Pu3Ga (P4mm) by rev-vdW-DF2 (remark: doubtful: it includes the strain energy of another functional's geometry) → energy of formation -0.4 eV/atom; vs lab value: Pu3Ga (Pm-3m): formation enthalpy -158.2 kJ/mol (solution calorimetry)
rhombohedral HfTa2VC3 (R3m) by r2SCAN → energy of formation -0.7 eV/atom
triclinic Li2HAsS4 (P1) by MACE-MPA-0 (machine-learned potential) → energy of formation -0.5 eV/atom
trigonal TaSn3S2Se6 (P3m1) by mBEEF (remark: doubtful: it includes the strain energy of another functional's geometry) → energy of formation -0.4 eV/atom
monoclinic CsNa2TaSe3O (Cm) by PBEsol → energy of formation -1.3 eV/atom
trigonal VW3S4Te4 (P3m1) by HSE06 (remark: doubtful: it includes the strain energy of another functional's geometry) → energy of formation -0.3 eV/atom
Hf3VO8 (R-3m) by AM05 (remark: doubtful: it includes the strain energy of another functional's geometry) → energy of formation -3.2 eV/atom
orthorhombic CoPtSi2 (Pmc2_1) by SevenNet-l3i5 (machine-learned potential) → energy of formation -0.6 eV/atom
In4AlN3Sb2 (Cm) by PET-OMAD-S (machine-learned potential) → energy of formation -0.1 eV/atom
orthorhombic GaAlPBi (Pmn2_1) by HSE06 (remark: doubtful: it includes the strain energy of another functional's geometry) → energy of formation -0.2 eV/atom
rhombohedral PbIn2SnO6 (R-3) by LDA (remark: doubtful: it includes the strain energy of another functional's geometry) → energy of formation -1.7 eV/atom
Y3ScGa4 (Im-3m) by PBEsol → energy of formation -0.6 eV/atom